1. Ti2GeO6 [C222]: LDA (remark: doubtful) hole mass (harmonic mean over directions) 2.218 m_e
2. Li2CdSiSe2STe [Cm]: PBEsol lattice constant a 8.152 Å, lattice constant b 8.105 Å, lattice constant c 6.967 Å, density 4.097 g/cm³, mean distance to the nearest neighbour 2.342 Å, mean distance from Se to its 4 nearest neighbours 2.500 Å
3. CZGeSe (Cu2ZnGeSe4) [#42]: HSE12 median energy of the optical transitions 5.271 eV
4. Ba2Ag2NiO2Se2 [#139]: HSE06 density of states within about 0.4 eV of the Fermi level 0.001 states/eV per atom, largest spin moment on one atom 1.747 μB
5. TlCrOsO6 [#149]: HSE06 calculated band gap 0.00 eV
6. YSc2Sb3, slab cut parallel to the (100) plane, t_film ≈ 8 Å, surface ∥ parent {110}_cubic: HSE06 calculated band gap 0.00 eV
7. ferroelectric LiTaO3 [R3c], Co substituting for Li, 1 in 8: HSEsol calculated gap between filled and empty levels 1.782 eV, net spin moment of the cell 2 μB, largest spin moment on one atom 2.062 μB
8. TaMoS3Se [#26]: rVV10 formation energy -0.96 eV per atom
9. (1 0 0) LaTiSb2 surface [#129], thickness t = 12.7 Å: r2SCAN+SOC density of states within about 0.2 eV of the Fermi level 0.919 states/eV per atom
10. CuCo3Al2 [#123]: PBEsol transverse speed of sound in a polycrystal 3.809 km/s, elastic Debye temperature 565.6 K
11. PtPd4Ni4 [I4/mmm], neutral O interstitial, 27-atom cell, from the pure elements: LDA (remark: doubtful: it includes the strain energy of another functional's geometry) formation energy -0.73 eV
12. Sc5Co [#12]: PET-OMat-S (machine-learned potential) lowest optical phonon at the zone centre (negative if imaginary) 101.5 cm⁻¹
13. KAuSe [#63]: HSE06 volume 31.6 Å³ per atom; vs measured: volume 29.27 Å³/atom (diffraction)
14. HRhS2 [Pmn21], sheet, 2 layers: LDA ionization energy 5.40 eV
15. (1 0 0) K2HOBr surface [#11], thickness t = 19.0 Å: LDA ionization energy 4.75 eV
16. Ti2Mo2C3 [#166], neutral molybdenum vacancy (VMo), 28 atoms per supercell: HSE06 density of states within about 0.4 eV of the Fermi level 0.275 states/eV per atom